Experiment gives ScB2 (P6/mmm) a = 3.146, c = 3.517 Å (AlB2 type). When AlB2-type ScB2 [P6/mmm] is calculated with DFT (PBEsol), the a-axis length is 3.125 Å and the unit cell dimension c is 3.486 Å.
When monoclinic Ti₅Sr₂Ba₃O₁₅ [C2/m] is calculated with DFT (PBE), the a-axis length is 16.906 Å, the unit-cell parameter b is 5.640 Å, the unit cell dimension c is 6.908 Å and the crystallographic angle β is 105.80 deg.
Measurements on Ir2Ho (Fd-3m) find a = 7.49 Å (diffraction). We ran revPBE+D3 on C15 Ir₂Ho and found that its a-axis length is 7.465 Å.
When monoclinic SnTl₂S₃ [C2/m] is calculated with SCAN, the a-axis length is 23.360 Å, the unit-cell parameter b is 3.864 Å, the unit cell dimension c is 7.432 Å and the crystallographic angle β is 91.95 deg.
Experiment gives CuMg2 (Fddd) a = 9.07 Å (oF48, on the paper's own axes). When orthorhombic CuMg₂ [Fddd] is calculated with SCAN, the a-axis length is 5.200 Å, the unit-cell parameter b is 8.941 Å and the unit cell dimension c is 18.048 Å.
As measured, Be2SiO4 (R-3) has a = 12.45, c = 8.23 Å (phenakite). When phenakite (Be₂SiO₄) is calculated with hybrid DFT (HSE06), the a-axis length is 12.455 Å and the unit cell dimension c is 8.233 Å.
In experiments on MnPb2O4 (P-421c), a = 12.773, c = 5.142 Å (diffraction). When tetragonal MnPb₂O₄ [P-42₁c] is calculated with DFT (LDA), the a-axis length is 12.561 Å and the unit cell dimension c is 5.061 Å.
Measurements on GeS2 (Fdd2) find a = 11.66, b = 22.34, c = 6.86 Å (diffraction, on the paper's own axes). We ran AM05 on low-temperature GeS₂ [Fdd2] (remark: it relaxed far from the starting structure) and found that its a-axis length is 10.854 Å, its unit-cell parameter b is 22.795 Å and its unit cell dimension c is 8.430 Å.
In experiments on TaInO4 (P2/c), a = 4.826, b = 5.775, c = 5.155 Å (wolframite, powder XRD, on the paper's own axes). When monoclinic TaInO₄ is calculated with DFT (LDA), the a-axis length is 4.796 Å, the unit-cell parameter b is 5.746 Å, the unit cell dimension c is 5.118 Å and the crystallographic angle β is 91.14 deg.
In the lab, Co2Si (Pnma) shows a = 4.918, b = 3.738, c = 7.109 Å (diffraction, on the paper's own axes). When Co2Si [Pnma] is calculated with PBE+D3, the a-axis length is 4.813 Å, the unit-cell parameter b is 3.674 Å and the unit cell dimension c is 6.977 Å.
In experiments on Na3SbS4 (P-421c), a = 7.16, c = 7.291 Å (tetragonal, powder, structural analysis from earlier work). When t-Na₃SbS₄ is calculated with SCAN, the a-axis length is 7.089 Å and the unit cell dimension c is 7.303 Å.
Experiment gives AuCu3 (Pm-3m) a = 3.743 Å (L1_2, 293 K). We ran rev-vdW-DF2 on auricupride (AuCu₃) and found that its a-axis length is 3.758 Å.